First-principles data

* ZnWO4 (P2/c): DFT (r2SCAN) ε∞ 4.90
* monoclinic aluminum molybdate: revPBE ε∞ 3.07
* Be₂(BO₃)(OH) (Pbca): RPBE ε∞ 2.55
* Eu₂W₃O₁₂ (europium(III) tungstate) (C2/c), on the r2SCAN structure: r2SCAN with independent particles and r2SCAN's gap ε∞ 5.26
* magnesium aluminate spinel (Fd3̄m), on the r2SCAN structure: r2SCAN with independent particles and HSE06's gap ε∞ 2.78 [experiment: electronic permittivity = 2.95 (square of refractive index, labelled sodium D line)]
* Bi2O2Se (I4/mmm): hybrid DFT (HSE06) ε∞ 10.4 [experiment: electronic permittivity = 13.3 (single crystal, in the basal plane, infrared reflectivity fit)]
* Cs₂W₃O₉(TeO₃) (P6₃), on the r2SCAN+D4 structure: DFT (r2SCAN) ε∞ 4.14
* chalcopyrite zinc silicon arsenide: DFT (r2SCAN) ε∞ 11.0 [experiment: electronic permittivity = 10.308 (in the basal plane)]
* LiI (Fm-3m): r2SCANh ε∞ 3.74 [experiment: electronic permittivity = 3.8 (tabulated)]
* BaTi₄O₉ (barium tetratitanate) (Pmmn): DFT (r2SCAN) ε∞ 5.21
* BaGd2ZnO5 (Pnma): HSEsol ε∞ 4.15
* rhombohedral boron carbide (R3̄m): DFT (LDA) ε∞ 8.21
* cubic BaSnO3 (Pm-3m): HSEsol ε∞ 4.09 [experiment: electronic permittivity = 4.3 (cubic perovskite, single crystal, 300 K, spectroscopic ellipsometry)]
* orthorhombic terbium manganite: PBE0 ε∞ 4.76 [experiment: electronic permittivity = 5.73 (orthorhombic distorted perovskite, single crystal, along c, infrared reflectivity)]
* CdCl2-type NiI2 (R-3m): revPBE+D3 (remark: D3 may have made this false) ε∞ 13.6
* Ba₃V₄O₁₃ (barium vanadium oxide) (C2/c): revPBE (remark: it relaxed far from the starting structure) ε∞ 3.29
* orthorhombic iodine (Cmce): revPBE (remark: it relaxed far from the starting structure) ε∞ 5.46
* orthorhombic lead hafnate (Pbam): DFT (r2SCAN) ε∞ 5.54
* altaite (lead telluride): DFT (r2SCAN) ε∞ 22.8 [experiment: electronic permittivity = 32.8 (NaCl type, 300 K)]
* AgInTe₂ (silver indium telluride) (I4̄2d), on the r2SCAN+rVV10 structure: r2SCAN with spin-orbit coupling (remark: by independent particles and with the shift to HSE06's gap) ε∞ 9.22 [experiment: electronic permittivity = 6.48 (300 K, E perpendicular to [111])]
* BeAlSiO4(OH) (P21/c): hybrid DFT (HSE06) ε∞ 2.70
* Li₂B₄O₇ (lithium tetraborate) (I4₁cd): PBE0 ε∞ 2.41
* chalcopyrite-type zinc germanium phosphide: revPBE+D3 ε∞ 11.5 [experiment: electronic permittivity = 10.07 (chalcopyrite)]
* Be₃Al₂Si₆O₁₈ (beryllium aluminum silicate) (P6/mcc): PBE+D3 ε∞ 2.53